Calculations on caesium hexafluoroosmate(V) [R$\bar{3}$m] with SevenNet-0 (machine-learned potential) yield a C11 of 26.31 GPa, a C12 of 13.33 GPa, a C13 of 4.10 GPa, a C33 of 19.45 GPa and a C44 of -4.10 GPa.
With MACE-MPA-0+D3(BJ) (machine-learned potential), we obtain for zirconium tungstate [P$\bar{3}$m1] a C11 of 80.04 GPa, a C12 of 57.27 GPa, a C13 of 20.86 GPa, a C33 of 30.60 GPa and a C44 of 1.29 GPa.
With PET-OMAD-S (machine-learned potential), we obtain for YAu$_{2}$Al [Fm$\bar{3}$m] a C11 of 125.8 GPa, a C12 of 95.21 GPa and a C44 of -8.21 GPa.
With PBEsol, we obtain for Pb2VO4 [I4/mmm] (remark: doubtful: the cell is unstable against strain in DFT) a C11 of 247.0 GPa, a C12 of 110.8 GPa, a C13 of 98.71 GPa, a C33 of 199.3 GPa and a C44 of -188.2 GPa.
Calculations on ErV$_{2}$ [P6/mmm] with MACE-MPA-0 (machine-learned potential) (remark: doubtful: it relaxed to a cell whose proportions differ from the given one's by over 8%) yield a C11 of -49.27 GPa, a C12 of 256.1 GPa, a C13 of 61.26 GPa, a C33 of 83.84 GPa and a C44 of 33.84 GPa.
With SevenNet-l3i5 (machine-learned potential), we obtain for tetragonal SmIn2O4Cl [P4/mmm, #123] a C11 of 173.0 GPa, a C12 of 57.00 GPa, a C13 of 17.04 GPa, a C33 of 74.15 GPa and a C44 of -47.72 GPa.
Calculations on B2 uranium monobismuthide with SevenNet-l3i5 (machine-learned potential) yield a C11 of 73.75 GPa, a C12 of 76.75 GPa and a C44 of 27.97 GPa.
Calculations on HfAl$_{2}$Ga$_{6}$ [P6/mmm] with SevenNet-0 (machine-learned potential) yield a C11 of 73.94 GPa, a C12 of 85.87 GPa, a C13 of 58.96 GPa, a C33 of 94.09 GPa and a C44 of -0.86 GPa.
Calculations on RhNi$_{3}$Cu$_{3}$Al [R3m] with PET-OMat-S (machine-learned potential) yield a C11 of 292.7 GPa, a C12 of 135.3 GPa, a C13 of 92.30 GPa, a C33 of 330.1 GPa and a C44 of 32.52 GPa.
With PBEsol, we obtain for CaB$_{2}$Te$_{4}$ [I4/m] a C11 of 47.43 GPa, a C12 of 15.45 GPa, a C13 of 3.31 GPa, a C33 of 84.01 GPa and a C44 of -0.32 GPa.
With PBEsol, we obtain for CaTeSe2 [P4mm] (on the lattice of BaTeSe2) a C11 of 76.00 GPa, a C12 of 42.70 GPa, a C13 of -18.83 GPa, a C33 of 2.59 GPa and a C44 of -13.87 GPa.
With PET-OMAD-S+D3(BJ) (machine-learned potential), we obtain for NaInGeS4 [I-4] a C11 of 41.61 GPa, a C12 of 14.63 GPa, a C13 of 14.33 GPa, a C33 of 30.43 GPa and a C44 of 13.64 GPa.
Calculations on AgCu$_{3}$In$_{3}$ [I4mm] with MACE-MPA-0 (machine-learned potential) yield a C11 of 79.25 GPa, a C12 of 68.93 GPa, a C13 of 58.40 GPa, a C33 of 71.43 GPa and a C44 of -20.50 GPa.
Calculations on BaCaHg2As2 [P-3m1] with PET-OMAD-S (machine-learned potential) yield a C11 of 57.02 GPa, a C12 of 67.15 GPa, a C13 of 26.40 GPa, a C33 of 45.82 GPa and a C44 of 19.35 GPa.
With PBEsol, we obtain for ordered Ta$_{0.5}$Nb$_{0.5}$CoAg$_{2}$ [P$\bar{4}$m2] (remark: doubtful: the cell is unstable against strain in DFT) a C11 of 156.8 GPa, a C12 of 230.1 GPa, a C13 of 163.2 GPa, a C33 of 247.4 GPa and a C44 of 76.62 GPa.
Calculations on TiSeO [P3$_{1}$] (using the GeSeO cell parameters) with PET-MAD-S 1.6 (machine-learned potential) yield a C11 of 9.93 GPa, a C12 of 4.85 GPa, a C13 of 1.80 GPa, a C33 of 57.21 GPa and a C44 of 1.13 GPa.
Calculations on ordered TiTaTe$_{0.25}$Se$_{0.75}$ [I4mm] with rVV10 (remark: doubtful) yield a C11 of 213.0 GPa, a C12 of 53.70 GPa, a ν$_{H}$ of 0.254 and a polycrystalline longitudinal sound velocity of 3.606 km s⁻¹.
Calculations on Pb$_{3}$HgS$_{3}$Se [R3m] with PET-OMAD-S (machine-learned potential) yield a C11 of 30.26 GPa, a C12 of 90.38 GPa, a C13 of 46.55 GPa, a C33 of 78.36 GPa and a C44 of -31.07 GPa.
Calculations on Mn$_{3}$Ir [Pm$\bar{3}$m] with r²SCAN (remark: doubtful: the cell is unstable against strain in DFT) yield a C11 of 57.47 GPa, a C12 of 109.1 GPa and a C44 of 89.19 GPa.
With PET-OMat-S (machine-learned potential), we obtain for Co$_{2}$NiPt$_{2}$ [R3m] (using the Co$_{2}$NiAl$_{2}$ cell parameters) a C11 of 480.8 GPa, a C12 of 246.7 GPa, a C13 of 157.8 GPa, a C33 of 421.5 GPa and a C44 of 30.59 GPa.
Calculations on NaScO$_{2}$ [R$\bar{3}$m] with B3LYP (remark: doubtful: the cell is unstable against strain in DFT) yield a C11 of 202.8 GPa, a C12 of 55.76 GPa, a C13 of 29.27 GPa, a C33 of 294.5 GPa and a C44 of -26.74 GPa.
With EAM (force field), we obtain for TiCoPtAl [F-43m] a C11 of 83.83 GPa, a C12 of 127.9 GPa and a C44 of 50.29 GPa.
With SevenNet-0 (machine-learned potential), we obtain for rubidium chloride [Fm$\bar{3}$m] (using the KCl cell parameters) a C11 of 59.95 GPa, a C12 of 5.18 GPa and a C44 of 0.05 GPa. Measurements on unstrained RbCl (Fm-3m) find a C11 of 36.4 GPa (295 K), a C12 of 6.2 GPa (single crystal, 300 K) and a C44 of 4.78 GPa (300 K).
With EAM (force field), we obtain for NiCu [Pm$\bar{3}$m] (remark: doubtful: the cell is unstable against strain in DFT) a C11 of 90.05 GPa, a C12 of 122.2 GPa and a C44 of 84.50 GPa.